Calculated properties

Mg$_3$SeTe$_2$ (space group P3m1), -0.5% biaxial strain parallel to (0001) by HSE06@PBE -> theoretical energy gap 2.65 eV
InCd$_2$SbO$_2$ (space group I4/mmm) by DFT (LDA) -> theoretical energy gap 0.00 eV
Al$_2$GaN$_3$ (space group Cm) by DFT (LDA) -> theoretical energy gap 3.40 eV; vs observed: Al2GaN3 (alloy, P63mc): band gap 4.87 eV (film, optical transmittance and reflectance)
TiHgCs$_2$F$_6$ (space group Fm$\bar{3}$m), pressurized to 3 GPa by DFT-PBEsol -> theoretical energy gap 1.74 eV
ordered Ga$_{0.5}$Al$_{0.5}$N (space group P3m1) by GW (G0W0 from PBE) -> theoretical energy gap 4.04 eV
SnGeSi2O8 (space group Cmm2), -3% biaxial strain in the (001) plane, other dimensions held by HSE06@PBE -> theoretical energy gap 5.21 eV
Zn$_4$W$_3$Nb$_3$ (space group Amm2), -2.4% biaxial strain parallel to (010) by DFT-PBEsol -> theoretical energy gap 0.00 eV
ordered In$_{0.75}$Al$_{0.25}$N (space group R3m) by LDA (VWN) (remark: doubtful: the gap is so narrow that the bands may be crossed or inverted) -> theoretical energy gap 0.03 eV
ordered PbGe$_{0.5}$Si$_{2.5}$ (space group Cm), fixed Sn$_2$GeSi$_5$ cell by DFT (LDA) -> theoretical energy gap 0.00 eV
brucite-type H$_2$CdO$_2$, -0.5% biaxial strain parallel to (0001) by TASK -> theoretical energy gap 3.53 eV; vs observed: H2CdO2 (P-3m1): band gap 4.45 eV (nanostructure, 40 nm, optical absorption)
4H-SiC (space group P6$_3$mc), -3.6% biaxial strain parallel to (0001) by DFT (LDA) -> theoretical energy gap 1.83 eV; vs observed: unstrained SiC (4H, P63mc): band gap 3.23 eV (approximate)
tetragonal TiPbO$_3$, +2% (001) biaxial strain, out-of-plane dimension fixed by B3LYP -> theoretical energy gap 3.31 eV
InAuSeTe (space group P3m1), pressurized to 6 GPa by hybrid DFT (HSE06) -> theoretical energy gap 0.00 eV
PbMg$_4$SiO$_8$ (space group F$\bar{4}$3m), +3% biaxial strain parallel to (111) by DFT-PBE -> theoretical energy gap 1.47 eV
ZnMgSi$_2$O$_6$ (space group Cm), +0.5% biaxial strain parallel to (100) by DFT (LDA) -> theoretical energy gap 3.77 eV
NiRh$_2$Ru (space group P3m1), fixed RuCo$_2$Ni cell by DFT-PBEsol -> theoretical energy gap 0.00 eV
Sn$_2$Sc$_2$Ca (space group P4mm) by GW (G0W0 from PBEsol) (remark: doubtful: the step to a band edge, which was taken from another method's bands, may not hold here) -> theoretical energy gap 0.51 eV
SnTa$_3$S$_6$ (space group P6$_3$/mcm) by WC -> theoretical energy gap 0.00 eV
ZrHfS$_2$Se$_2$, sheet, under an in-plane biaxial strain of +1% by DFT-PBE -> theoretical energy gap 0.71 eV
ordered W$_{0.5}$Mo$_{0.5}$N (space group P$\bar{3}$m1), shear strain of +3.6% between the [0001] and [11$\bar{2}$0] directions by DFT-PBEsol -> theoretical energy gap 0.00 eV
rock-salt VC by MS2 -> theoretical energy gap 0.00 eV; vs observed: band gap 0 eV (NaCl type, a metal, no gap)
ordered In$_{0.5}$Ga$_{0.5}$ (space group Aem2), +2.4% uniaxial strain parallel to [001] by DFT-PBE -> theoretical energy gap 0.00 eV
cotunnite (PbCl$_2$) (space group Pnma) by DFT (LDA) -> theoretical energy gap 3.62 eV; vs observed: band gap 4.86 eV (probably a direct gap, at an unstated temperature, from optical spectra, on microcrystals embedded in NaCl)
BeZnSeTe (space group P3m1) by hybrid DFT (HSE06) -> theoretical energy gap 2.02 eV